| Crystal | Symmetry | Case | experimental value | Theory | Remark | Result |
|---|---|---|---|---|---|---|
| RbPd4Sb12 | Im-3, #204 | - | - | r2SCAN meta-GGA | - | transport spin polarisation P_t (negative for minority spin) 0.00 %; smallest principal value of the plasma frequency tensor 3.55 eV; maximum plasma frequency over all directions 3.55 eV; product of bulk resistivity and electron mean free path 19.7 10⁻¹⁶ Ω m²; best-axis resistivity scaling figure of merit ρ_0 × λ 19.7 10⁻¹⁶ Ω m²; resistivity × electron MFP, worst axis 19.7 10⁻¹⁶ Ω m² |
| Lu2SiI2 | R-3m, #166 | - | - | r2SCAN meta-GGA | - | bulk modulus B_0 20 GPa |
| ZnMnSi2O6 | C2/c, #15 | - | - | r2SCAN+U | - | formation energy -2.63 eV/atom |
| NiFe2O4 | P4_122, #91 | temperature: 300 | NiFe2O4 (Fd-3m): thermal conductivity = 12.3 W/(m K) (polycrystal, 93.3% dense, 300 K, laser flash diffusivity) | r2SCAN+U | without scattering by spins | lattice thermal conductivity along the most conductive direction at room temperature (BTE, r2SCAN+U) 28.14 W/(m K); directionally averaged isotopically pure lattice thermal conductivity κ_lat at room temperature from the Boltzmann transport equation with r²SCAN+U 27.01 W/(m K); a-axis lattice thermal conductivity κ_lat at room temperature (r2SCAN+U, phonon BTE) 26.10 W/(m K); lattice thermal conductivity along the b axis at room temperature (BTE, r2SCAN+U) 26.10 W/(m K); κ_ph ∥ c (300 K, BTE, r2SCAN with Hubbard U) 28.14 W/(m K) |
| In3Se4 | Fd-3m, #227 | - | - | isotropic Eliashberg theory in r2SCAN | - | superconducting T_c within the isotropic approximation to Eliashberg theory 4.9 K |
| CaV3O7 | Pnma | - | - | Boltzmann equation in the hybrid HSE06 | without scattering by spins | HSE06 Boltzmann-transport lattice thermal conductivity anisotropy (highest/lowest direction) at room temperature 3.03; HSE06-BTE phonon thermal conductivity at room temperature, minimised over all directions 2.16 W/(m K); HSE06 lattice thermal conductivity κ_lat at room temperature, averaged over x, y and z 4.95 W/(m K) |
| Ag2SnSe2S | Cmc2_1, #36 | - | - | HSE06 hybrid DFT | - | theoretical electronic band gap 0.82 eV |
| cubic Rb2GeF6 | Fm-3m | - | - | HSE06 hybrid DFT | - | theoretical smallest direct gap 8.64 eV; volumetric mass density 3.64 g/cm^3; ΔE vs. competing phases -63 meV per atom |
| rutile PdF2 | P42/mnm | - | - | HSE06 hybrid DFT | - | net magnetic moment μ 0.00 μ_B/atom |
| NdRhGe3 | I4mm, #107 | - | - | r2SCAN meta-GGA | 4f moments left out | net magnetic moment μ 0.00 μ_B/atom |
| Cu2NiSiO5 | C2/m, #12 | - | - | r2SCAN+U, with HSE06's ε∞ | - | highest Γ-point phonon frequency including LO–TO splitting 1017 cm-1; maximum refractive index n over all polarization directions 1.95 |
| Y4ThAs5 | Immm | - | - | r2SCAN meta-GGA | - | r2SCAN plasma frequency 3.34 eV; 300 K resistivity of 8-nm-wide square nanowires calculated with the r²SCAN functional 44.2 uOhm cm; Ziman resistivity ρ_e-ph at T = 77 K (r²SCAN) 2.99 uOhm cm; τ_Drude (300 K, r2SCAN) 20.9 fs; r2SCAN relative temperature coefficient of the electron-phonon resistivity, d(ln ρ)/dT, at room temperature 0.365 % per K; maximum-to-minimum directional resistivity ratio from the r²SCAN functional 1.02 |
| BaTi2O5 | Pnma, #62 | - | BaTi2O5 (C2): highest zone-centre phonon = 881.5 cm⁻¹ (confocal Raman) | r2SCANh | without LO-TO splitting | maximum zone-center phonon frequency (no LO-TO splitting) 924 cm-1 |
| Mg2TaN3 | Cmc2_1, #36 | - | - | r2SCAN meta-GGA | - | modulus of elasticity in shear 57 GPa; E 150 GPa |
| LaNiSi2 | Cmcm | (001) surface, no spin | - | r2SCAN meta-GGA | - | work function 3.73 eV |
| β-VTeO4 | P21/c | - | - | Boltzmann equation in r2SCAN+U+rVV10 | - | proportion of κ_lat due to intermode phonon tunnelling at room temperature (Boltzmann transport, r²SCAN+U) 5.62 %; r2SCAN+U BTE mode-averaged phonon linewidth normalized by frequency at room temperature 1.44 % |